Simulation summary

DFT (PBE) predicts that Hf3TaNb2C6 (P-3m1) (-2.4% biaxial strain in the (11-20) plane) has a volume per atom of 11 Å3/atom.
PET-MAD-S 1.6 (machine-learned potential) predicts that In2GaAl2Sb5 (Cm) has a volume per atom of 31 Å3/atom.
AM05 predicts that L12 Fe3Pd (Pm-3m) (at 3 GPa) has a volume per atom of 12 Å3/atom. In the lab, Fe3Pd (Pm-3m) at ambient pressure shows a volume of 13.91 Å³/atom (diffraction).
DFT (PBE) predicts that Nb$_{2}$Cr$_{2}$CN (P4mm) has a volume per atom of 11 Å3/atom.
DFT (PBEsol) gives SnSiO4 (I-4) (+0.5% biaxial strain in the (110) plane) a volume per atom of 18 Å3/atom.
DFT (PBE) gives LuPb2AsS6 (P4/mmm) a volume per atom of 25 Å3/atom.
MS2 predicts that TiW$_{2}$Si$_{2}$C$_{5}$ (R3m) has a volume per atom of 12 Å3/atom.
MACE-MPA-0 (machine-learned potential) predicts that NaScNb$_{2}$O$_{6}$ (P4/mmm) has a volume per atom of 13 Å3/atom.
rVV10 predicts that Sn$_{2}$Ge$_{2}$SSe$_{3}$ (Pm) ((001) in-plane biaxial strain of +3%) has a volume per atom of 27 Å3/atom.
DFT (PBE) predicts that L12-ordered Fe$_{3}$Pt has a volume per atom of 13 Å3/atom. Measurements on it find a volume of 14.49 Å³/atom (diffraction).
DFT (PBE) gives HfGeTe$_{4}$ (Cmc2$_{1}$) a volume per atom of 32 Å3/atom. In the lab, HfGeTe4 (Cmc21) shows a volume of 29.03 Å³/atom (290 K, diffraction).
SevenNet-l3i5 (machine-learned potential) predicts that Ba$_{3}$ZrTi$_{2}$O$_{9}$ (Pmm2) has a volume per atom of 14 Å3/atom.
PET-MAD-S 1.6 (machine-learned potential) predicts that layered hexagonal AlN has a volume per atom of 10 Å3/atom. In experiments on AlN (P63mc), the volume is 10.43 Å³/atom (diffraction).
PET-OMat-S (machine-learned potential) gives Fe$_{4}$Co$_{3}$Ni (I4/mmm) ((100) in-plane biaxial strain of -2.4%) a volume per atom of 11 Å3/atom.
RPBE predicts that KTlAl$_{2}$F$_{8}$ (Cmmm) has a volume per atom of 15 Å3/atom.
PET-MAD-S 1.6 (machine-learned potential) gives NbMo$_{3}$N$_{4}$ (P2/m) a volume per atom of 10 Å3/atom.
DFT (PBE) gives PtCu$_{2}$NiSi$_{4}$ (Pm) a volume per atom of 14 Å3/atom.
DFT (PBEsol) predicts that BiVO$_{4}$ (P4/nbm) ((001) in-plane biaxial strain of +1%) has a volume per atom of 13 Å3/atom. As measured, unstrained BiVO4 (Pbcn) has a volume of 13.51 Å³/atom (diffraction).
EAM (force field) gives TiNi (P-6m2) a volume per atom of 14 Å3/atom. Experiment gives TiNi (P21/m) a volume of 13.64 Å³/atom (diffraction).
MACE-MPA-0 (machine-learned potential) gives MnNi$_{3}$ (Pmmm) a volume per atom of 11 Å3/atom. Measurements on MnNi3 (Pm-3m) find a volume of 11.60 Å³/atom (diffraction).
DFT (PBE) predicts that In$_{2}$AsP (P-4m2) (+2% uniaxial strain parallel to [001]) has a volume per atom of 28 Å3/atom.
MACE-MPA-0 (machine-learned potential) predicts that Zr$_{3}$Fe$_{4}$Sb$_{2}$ (P-62m) (+3% uniaxial strain parallel to [11-20]) has a volume per atom of 18 Å3/atom.
CHGNet 0.3.0 (machine-learned potential) gives AlVO$_{4}$ (I-4m2) ((100) in-plane biaxial strain of -0.5%) a volume per atom of 10 Å3/atom.
DFT (PBE) predicts that InAl$_{2}$P$_{3}$ (P3m1) has a volume per atom of 23 Å3/atom.